crystal  symmetry  system  method  remark  result  lab value
K2TaBiO6  P4/mmm  -  DFT-LDA  doubtful: it includes the strain energy of another functional's geometry  formation energy per atom -2.19 eV per atom  -
Cu2H  C2/m  lattice fixed to that of V2H  DFT (PBE)  -  average DOS within approximately ±0.2 eV of the Fermi level 0.191 states/eV per atom; mean Fermi speed 8.519 10⁵ m/s  -
W3Nb2  I4/mmm  -  PET-OMAD-S (machine-learned potential)  without LO-TO splitting  highest-frequency Γ mode without LO–TO splitting 235 cm^-1  -
Tm2VIr5C2  P4/mbm  -  DFT (PBE)  4f levels left out  calculated band gap on the k-point mesh, which may exceed the true gap (0 if below 0.1 eV) 0.00 eV  -
EuSrTi2O6  P4/mmm  -  DFT (PBEsol)  -  atomic volume 11.7 Å³/atom  -
GeSiO4  Cmmm  -  HSE06@PBE  -  calculated band gap E_g 5.05 eV  -
rock-salt AgCl  Fm-3m  -  WC  -  calculated band gap E_g 0.72 eV  band gap = 3.25 eV
Fe2SeTe  P4/nmm  under uniaxial strain of +3% in the [110] direction  PBE+D3(BJ)  -  atomic volume 19.1 Å³/atom  -
Ti5SnP6  C2/m  -  DFT (PBE)  -  calculated band gap E_g 0.00 eV  -
CrNbO4  Cmmm  under uniaxial strain of +2.25% in the [010] direction  HSE06 hybrid DFT  -  maximum atom-resolved spin moment 2.464 Bohr magnetons  -
AgTlTe  Pnma  -  AM05  -  harmonic mean of the directional hole effective masses 0.534 m0  -
InGaSe2  P6_3mc  -  SevenNet-l3i5+D3(BJ) (machine-learned potential)  -  wavenumber of the lowest-lying optical phonon at the Brillouin zone centre (negative if imaginary) 16.96 cm^-1  -
anti-CdI2-type Ti2O  P-3m1  -  DFT (PBEsol)  -  atomic volume 11.9 Å³/atom  -
NbOBrI  -  nanosheet, biaxial in-plane strain ε = +3%  DFT (PBE)  -  electron affinity (EA) 4.16 eV  -
orthorhombic PtSi  Pnma  biaxially strained by -3.6% in the (001) plane, cell otherwise fixed  PET-OMat-S (machine-learned potential)  -  E_strain 55.38 meV atom⁻¹; average in-plane normal stress (+ tensile, − compressive) -17.36 GPa  -
InGaNAs  P3m1  -  PBE+SOC  -  average DOS within approximately ±0.2 eV of the Fermi level 0.329 states/eV per atom; mean Fermi speed 4.368 10⁵ m/s  -
Tl2ClBr  P4/mmm  -  SevenNet-0 (machine-learned potential)  -  Hill shear modulus 6.21 GPa; VRH Young's modulus 16.72 GPa; elastic stiffness coefficient c11 25.79 GPa; elastic stiffness coefficient c12 17.69 GPa; elastic stiffness coefficient c13 10.65 GPa; elastic stiffness coefficient c33 33.91 GPa  -
Fe2RuPd2Ni3  Pmm2  biaxial ε_∥ = +1.5%, (010) plane  DFT (PBEsol)  -  average DOS within approximately ±0.2 eV of the Fermi level 1.072 states/eV per atom; spin polarization near E_F -12.80 %; maximum atom-resolved spin moment 3.110 Bohr magnetons  -
RbBiO2  R-3m  -  DFT (PBEsol)  doubtful  harmonic mean of the directional hole effective masses 1.732 m0  -
SnWO5  Pm  under uniaxial strain of -3.6% in the [001] direction, other dimensions fixed  DFT (PBE)  doubtful  harmonic mean of the directional hole effective masses 2.215 m0; E_strain 10.50 meV atom⁻¹  -
hcp Mg  -  -  r2SCAN meta-GGA  without LO-TO splitting  highest-frequency Γ mode without LO–TO splitting 265 cm^-1  highest zone-centre phonon = 7.23 THz (hcp, 290 K, Γ3+ mode, from force-constant fit to measured phonon data)
2H-SiC  -  biaxial ε_∥ = +1.5%, (10-10) plane  DFT (PBEsol)  -  ε(0) 10.8  unstrained SiC (phase not stated): static permittivity = 9.66 (single crystal, 300 K)
Sr3Mn2O8  R-3m  -  DFT (PBEsol)  -  formation energy per atom -2.39 eV per atom  -
AuTe2I  Pmma  biaxial ε_∥ = -3%, (001) plane  DFT (PBE)  -  atomic volume 31.6 Å³/atom  unstrained AuTe2I (Pmma): volume = 30.24 Å³/atom (diffraction)
NbCrMo  P3m1  -  revPBE  -  average DOS within approximately ±0.2 eV of the Fermi level 0.620 states/eV per atom; mean Fermi speed 6.053 10⁵ m/s  -
CdZnS2  P-4m2  -  PBEsol+D3(BJ)  -  formation energy per atom -0.75 eV per atom  -
ZrVS4  P-6m2  -  PBE+D3(BJ)  -  ρ 3.936 g cm⁻³; mean distance to the closest neighbouring atom 2.467 Å; unit-cell parameter a 3.358 Å; unit cell dimension c 11.69 Å; V-site bond length averaged over the 6 nearest neighbours 2.409 Å  -
AgGaSeTe  -  nanosheet, lattice fixed to that of InGaSeTe  DFT (PBE)  -  work function φ 5.23 eV  -
CsPbI3  P4/mbm  -3% biaxial strain in the (001) plane  r2SCAN meta-GGA  -  calculated minimum direct energy gap 1.445 eV  -
SnGe3  P63mc  -  DFT (PBE)  without LO-TO splitting  highest-frequency Γ mode without LO–TO splitting 249 cm^-1  -
Pb3HfNb2O9  Cmmm  -1% biaxial strain in the (001) plane  DFT (PBEsol)  -  d_max from Pb to its first coordination shell 2.888 Å; perpendicular strain ε_⊥ along the (001) normal 0.631 %  -
WMoO6  Amm2  biaxially strained by +3% in the (001) plane, cell otherwise fixed  rev-vdW-DF2  -  mean distance to the closest neighbouring atom 1.834 Å; minimum first-shell coordination distance d_min of W 1.711 Å; d_max from W to its first coordination shell 1.988 Å  -